| crystal | symmetry | system | theory | result | measured |
|---|---|---|---|---|---|
| moschelite (HgI) | - | at p = 0.5 GPa | r2SCAN+D3(BJ) | calculated band-gap energy 1.61 eV | HgI (I4/mmm): band gap = 2.37 eV (at 300 K, by optical absorption, on a single crystal) |
| rhombohedral Ir4B | R-3m, rhombohedral | - | PET-OMAD-S (machine-learned potential) | bulk modulus B0 330 GPa | - |
| orthorhombic MgTiCdGa | Pmmm, orthorhombic | - | DFT-LDA | mean atomic volume 16.9 Å^3/atom | - |
| Sr2AuBiO6 | C2/m | - | r²SCAN | formation enthalpy -1.77 eV per atom | - |
| rhombohedral Ti2Mo2C3 | R3m, rhombohedral | - | GGA-PBEsol | formation enthalpy -0.46 eV per atom | - |
| monoclinic Ti5Pd2NiSi8 | Pm, monoclinic | -1% (001) biaxial strain | r²SCAN | distance from nickel to the furthest atom in its first coordination sphere 2.456 Å; ε⊥ (normal to the (001) plane) 0.861 % | - |
| tetragonal BeCdSnO4 | P-42c, tetragonal | - | GGA-PBEsol | mean atomic volume 13.4 Å^3/atom | - |
| trigonal WMoSSe2Te | P3m1, trigonal | - | BEEF-vdW | mean atomic volume 22.6 Å^3/atom | - |